{"compound": "EuPdGe3", "space_group": "I4mm", "system": "on the lattice of EuNiGe3", "method": "SevenNet-l3i5 (machine-learned potential)", "remark": "without LO-TO splitting", "highest Γ-point phonon frequency [1/cm]": 256}
{"compound": "rhombohedral bismuth selenide", "space_group": "R-3m", "system": "-4.5% uniaxial strain along [0001], other dimensions held", "method": "PET-OMAD-S+D3(BJ) (machine-learned potential)", "remark": "without LO-TO splitting", "highest Γ-point phonon frequency [1/cm]": 190, "lab value": "unstrained Bi2Se3 (R-3m): highest zone-centre phonon 172.5 cm⁻¹ (Raman)"}
{"compound": "L10 AuCu", "space_group": "P4/mmm", "system": "-0.8% uniaxial strain along [001]", "method": "r2SCAN", "remark": "without LO-TO splitting", "highest Γ-point phonon frequency [1/cm]": 193}
{"compound": "Pd2B", "space_group": "Pnnm", "method": "PET-OMat-S (machine-learned potential)", "remark": "without LO-TO splitting", "highest Γ-point phonon frequency [1/cm]": 564}
{"compound": "ordered Sn0.25Si0.75", "space_group": "P-6m2", "method": "PET-MAD-S 1.6 (machine-learned potential)", "remark": "without LO-TO splitting", "highest Γ-point phonon frequency [1/cm]": 474}
{"compound": "1T-hafnium ditelluride", "method": "rVV10", "remark": "without LO-TO splitting", "highest Γ-point phonon frequency [1/cm]": 169}
{"compound": "Ta2CoAl3", "space_group": "R-3m", "system": "+1% uniaxial strain along [11-20], other dimensions held", "method": "HSE06", "remark": "without LO-TO splitting", "highest Γ-point phonon frequency [1/cm]": 539}
{"compound": "Hg6S3Se2Te", "space_group": "P3m1", "method": "r2SCAN", "remark": "without LO-TO splitting", "highest Γ-point phonon frequency [1/cm]": 265}
{"compound": "Mg2GeO4 (magnesium orthogermanate)", "space_group": "Imma", "method": "rigid-ion Morse (force field)", "remark": "without LO-TO splitting", "highest Γ-point phonon frequency [1/cm]": 842, "lab value": "Mg2GeO4 (Fd-3m): highest zone-centre phonon 777 cm⁻¹ (powder, Raman)"}
{"compound": "BaZnSi3", "space_group": "I-4m2", "method": "HSE06", "remark": "without LO-TO splitting", "highest Γ-point phonon frequency [1/cm]": 365}
{"compound": "Zr2RuCo3", "space_group": "R-3m", "method": "r2SCAN", "remark": "doubtful: the cells may be in different spin or electronic states, so their differences needn't come from the stated change; without LO-TO splitting", "highest Γ-point phonon frequency [1/cm]": 298}
{"compound": "Cs2ZnGeTe4", "space_group": "I-42m", "system": "on the lattice of Cs2ZnSnTe4", "method": "r2SCAN", "remark": "without LO-TO splitting", "highest Γ-point phonon frequency [1/cm]": 226}
{"compound": "AlBN2", "space_group": "P-4m2", "system": "+1.5% biaxial strain in the (110) plane, other dimensions held", "method": "PBEsol", "remark": "without LO-TO splitting", "highest Γ-point phonon frequency [1/cm]": 915}
{"compound": "NaAgTe", "space_group": "F-43m", "method": "PET-MAD-S 1.6 (machine-learned potential)", "remark": "without LO-TO splitting", "highest Γ-point phonon frequency [1/cm]": 178}
{"compound": "NaBaSF", "space_group": "P4/nmm", "system": "+1.2% uniaxial strain along [001]", "method": "PBEsol", "remark": "without LO-TO splitting", "highest Γ-point phonon frequency [1/cm]": 318}
{"compound": "BaSi2 (barium disilicide)", "space_group": "P6/mmm", "method": "SevenNet-0 (machine-learned potential)", "remark": "without LO-TO splitting", "highest Γ-point phonon frequency [1/cm]": 252, "lab value": "BaSi2 (orthorhombic, Pnma): highest zone-centre phonon 486 cm⁻¹ (film, Raman microscopy)"}
{"compound": "ordered Sc0.625Al0.375N", "space_group": "Immm", "method": "r2SCAN", "remark": "without LO-TO splitting", "highest Γ-point phonon frequency [1/cm]": 716}
{"compound": "Zr3S2Se4", "space_group": "P-3m1", "system": "+2% biaxial strain in the (0001) plane", "method": "GFN1-xTB (tight binding)", "remark": "doubtful: it relaxed to a cell whose proportions differ from the given one's by over 8%; without LO-TO splitting", "highest Γ-point phonon frequency [1/cm]": 262}
{"compound": "La2InTe", "space_group": "P4/mmm", "method": "HSE06", "remark": "without LO-TO splitting", "highest Γ-point phonon frequency [1/cm]": 138}
{"compound": "VGe2 (vanadium digermanide)", "space_group": "I4/mmm", "method": "LDA", "remark": "without LO-TO splitting", "highest Γ-point phonon frequency [1/cm]": 249}
{"compound": "HfFeIrGa", "space_group": "F-43m", "method": "r2SCAN", "remark": "without LO-TO splitting", "highest Γ-point phonon frequency [1/cm]": 233}
{"compound": "Sn6Si3Ge", "space_group": "R3m", "system": "+0.5% uniaxial strain along [11-20]", "method": "r2SCAN", "remark": "without LO-TO splitting", "highest Γ-point phonon frequency [1/cm]": 361}
{"compound": "Ti4Ni4In2BiSb", "space_group": "I-4", "method": "HSE06", "remark": "without LO-TO splitting", "highest Γ-point phonon frequency [1/cm]": 265}
{"compound": "Mo2RhCu", "space_group": "Pmmm", "method": "r2SCAN", "remark": "without LO-TO splitting", "highest Γ-point phonon frequency [1/cm]": 240}
{"compound": "HfSc3Ga4Sb4", "space_group": "I4mm", "method": "PET-MAD-S 1.6 (machine-learned potential)", "remark": "without LO-TO splitting", "highest Γ-point phonon frequency [1/cm]": 250}
{"compound": "Be3ZnSeTe3", "space_group": "Pm", "method": "GFN1-xTB (tight binding)", "remark": "without LO-TO splitting", "highest Γ-point phonon frequency [1/cm]": 659}
{"compound": "ScCd3AlO6", "space_group": "R3m", "method": "PBEsol", "remark": "without LO-TO splitting", "highest Γ-point phonon frequency [1/cm]": 689}
{"compound": "RbCl2", "space_group": "I4/mmm", "method": "HSE06", "remark": "without LO-TO splitting", "highest Γ-point phonon frequency [1/cm]": 454}
{"compound": "Cd2HgZnS4", "space_group": "Cm", "method": "PET-OMat-S (machine-learned potential)", "remark": "without LO-TO splitting", "highest Γ-point phonon frequency [1/cm]": 296}
{"compound": "Hf5In", "space_group": "P4/mmm", "method": "PBEsol", "remark": "without LO-TO splitting", "highest Γ-point phonon frequency [1/cm]": 147}
{"compound": "Ga4AsPSb2", "space_group": "I-4", "system": "+0.5% uniaxial strain along [100]", "method": "B3LYP", "remark": "without LO-TO splitting", "highest Γ-point phonon frequency [1/cm]": 321}
{"compound": "Cd2OTe", "space_group": "Pnma", "method": "SOGGA", "remark": "without LO-TO splitting", "highest Γ-point phonon frequency [1/cm]": 459}